Calculated properties

crystal; symmetry; case; theory; remark; result; measured
tetragonal AlN (aluminum nitride); P4₂/mnm; -; DFT-r2SCAN; -; V/N 10.8 Å³ per atom; AlN (P63mc): volume 10.43 Å³/atom (diffraction)
CoCrO4; C2/c; -; DFT-HSE06; -; "theoretical widest band gap in the vicinity of the Fermi level 2.685 eV; theoretical gap between the highest occupied and lowest unoccupied levels 2.685 eV; max. atomic spin moment ms 2.686 Bohr magnetons"; -
tetragonal Pd₉Y₂La; P4/mmm; copper incorporated on the palladium sublattice (Cu(Pd)) (site 2 of 4), 1 in 18; DFT-PBEsol; -; substitution energy E_sub 0.49 eV; -
hexagonal NiZrGe(101̄0); P6₃mc; 14.1 Å film; DFT-HSE06; -; DOS within ~0.2 eV of EF 0.215 states/eV per atom; -
cubic Al₄Ag₃Ni₅Ti₄; P4̄3m; -; DFT-r2SCAN; doubtful; formation energy referenced to the Fm3̄m phases of TiAg₂Al and TiNi₂Al 61.81 meV atom⁻¹; -
tetragonal PtIr₂; I4/mmm; nickel incorporated on the platinum sublattice (Ni(Pt)), 1 in 9; DFT-PBEsol; doubtful; net spin magnetic moment per cell 0.797 Bohr magnetons; -
trigonal RhBa₆Sb₂; P31m; -; DFT-r2SCAN; -; DOS within ~0.4 eV of EF 0.787 states/eV per atom; -
Co4Ni5; I4/mmm; (100) surface, 3.7 Å film; DFT-PBEsol; -; "DOS within ~0.2 eV of EF 1.407 states/eV per atom; spin polarization near the Fermi level -74.81 %; max. atomic spin moment ms 1.930 Bohr magnetons"; -
CdHgS2; I-42d; -; DFT-r2SCAN; -; "unit-cell parameter a 5.897 angstrom; c-axis length 11.82 angstrom"; -
monoclinic GaInScN₃; C2; neutral gallium vacancy (V(Ga)) (site 1 of 2), 36-atom cell, from the pure elements; r2SCAN+rVV10+SOC; doubtful: it includes the strain energy of another functional's geometry; defect formation energy 5.45 eV; -
rhombohedral AlZnSbTe(112̄0); R3m; 4.3 Å film; DFT-HSE06; -; theoretical lowest direct bandgap 2.667 eV; -
Y4Ag4SeS3Te4; Pm; -; MACE-MPA-0 (machine-learned potential); -; "transverse sound velocity vt of the polycrystalline aggregate 1.741 km/s; ΘD (elastic) 195.4 K"; -
tetragonal IrTa₄(110); I4/m; 10.1 Å film; DFT-PBEsol; -; DOS within ~0.2 eV of EF 1.093 states/eV per atom; -
W5Mo4; I4/mmm; -; PET-OMat-S (machine-learned potential); -; formation energy from the elements -0.01 eV per atom; -
hexagonal NiVP; P6̄2m; silver incorporated on the nickel sublattice (Ag(Ni)), 1 in 9; DFT-PBEsol; doubtful: the average over energy may be far from the value at the Fermi level itself, and can even change the other way; DOS within ~0.4 eV of EF 0.927 states/eV per atom; -
BaMgAuZn; R3m; neutral Mg-on-Au antisite, 32-atom cell; r2SCAN+SOC; -; DOS within ~0.4 eV of EF 0.574 states/eV per atom; -